{"compound": "tetragonal C₂GeSi", "space_group": "#115", "method": "PBE", "computed band gap [eV]": 1.50}
{"compound": "tetragonal HgNa₂O₂", "space_group": "#139", "system": "ε_biax = -4.5% in the (001) plane", "method": "PBEsol", "computed band gap [eV]": 1.52}
{"compound": "tetragonal NaSbZn", "space_group": "#129", "method": "optB86b-vdW", "computed band gap [eV]": 0.00}
{"compound": "Cu3Al", "space_group": "Pm-3n", "method": "AM05", "computed band gap [eV]": 0.00}
{"compound": "Heusler LiPd2Ge", "space_group": "Fm-3m", "system": "-3% uniaxial strain along [001], other dimensions held", "method": "PBE+SOC", "computed band gap [eV]": 0.00, "expt.": "unstrained LiPd2Ge (Fm-3m): band gap 0 eV (a metal, no gap)"}
{"compound": "cuprite (Cu₂O)", "system": "P = 16 GPa", "method": "GW (G₀W₀@PBE)", "computed band gap [eV]": 0.83, "expt.": "Cu2O (cuprite, Pn-3m) at ambient pressure: band gap 2.17 eV"}
{"compound": "monoclinic AlNbO₄", "space_group": "#15", "method": "HSE06@PBE", "computed band gap [eV]": 4.74}
{"compound": "rhombohedral AlH₃", "space_group": "#167", "system": "ε_biax = +1.5% in the (0001) plane", "method": "HSE06@PBE", "computed band gap [eV]": 3.57, "expt.": "unstrained AlH3 (R-3c): optical gap 3.72 eV (powder, UV-vis diffuse reflectance absorption edge)"}
{"compound": "A15 AsV₃", "space_group": "#223", "method": "PBEsol", "computed band gap [eV]": 0.00, "expt.": "band gap 0 eV (A15, a metal, no gap)"}
{"compound": "trigonal Al₂AsP", "space_group": "#156", "system": "ε_biax = +3.6% in the (0001) plane", "method": "HSE06", "computed band gap [eV]": 2.00}
{"compound": "Ga2AlP2Sb", "space_group": "Cm", "system": "on the lattice of Ga2AlP2As", "method": "HSE06@PBE", "computed band gap [eV]": 1.26}
{"compound": "antifluorite K₂Se", "space_group": "#225", "method": "GLLB-SC", "computed band gap [eV]": 5.56}